Sr3MgNb2O9 (P-3m1): calculated and measured properties

Lattice constant c. Calculations give 7.004 Å with DFT (PBE). In the lab it is 6.92 Å (hexagonal perovskite, ceramic, 298 K) and 6.942 Å (powder X-ray diffraction).

Density. Calculations give 5.19 g/cm³ with DFT (PBE) and 5.32 g/cm³ with r2SCAN meta-GGA. In the lab it is 5.378 g/cm³ (hexagonal perovskite, ceramic, X-ray density).

Lattice constant a. Calculations give 5.705 Å with DFT (PBE). In the lab it is 5.681 Å (powder X-ray diffraction) and 5.638 Å (hexagonal perovskite, ceramic, 298 K).